Compound	Space group	System	measured	Method	Calculated band gap Eg [eV]
Zr5Zn	P-62m, #189	+0.75% shear strain between [1-100] and [11-20]	-	r²SCAN+rVV10	0.00
Rb2PdH4	P42/mnm	-	-	HSE06 hybrid DFT	4.33
BaZnAl3	I4mm, #107	-	-	HSE06 hybrid DFT	0.00
SrS2	I4/mcm, #140	at 4.5 GPa	SrS2 (C2/c): band gap 2.47 eV (nanostructure, diffuse reflectance)	HSE12	2.66
RhBr3	C2/m	at 2 GPa	-	HSE06+D3	2.54
CuAl2PS2	I-4m2, #119	-	-	AM05	1.09
MnRh2Al3	P4/mmm, #123	on the lattice of MnCo2Al3	-	HSE06 hybrid DFT	0.00
InZnAs2	P2/m, #10	-	-	r2SCAN meta-GGA	0.00
K2NaCaF6	Fm-3m, #225	at 6 GPa	-	HSE06 hybrid DFT	0.00
MgZn5Te6	P3m1, #156	+1.6% biaxial strain in the (10-10) plane, other dimensions held	-	TPSSh	1.92
YKSe2	P-3m1, #164	-	-	DFT (PBEsol)	1.84
CdSiP2 chalcopyrite	-	+3.6% uniaxial strain along [110]	unstrained CdSiP2 (chalcopyrite, I-42d): band gap 2.1 eV (77 K, pseudodirect)	r2SCAN meta-GGA	1.35
LuScS2Br2	Pmm2, #25	-	-	HSE06+D3	3.34
PtPd3	R-3m, #166	-	-	HSE12s	0.00
D019 Ni3Sn	-	-1.6% biaxial strain in the (10-10) plane	unstrained Ni3Sn (P63/mmc): band gap 0 eV (metallic, no gap)	HSE06 hybrid DFT	0.00
V6IrNi	Pm-3, #200	-	-	DFT (PBEsol)	0.00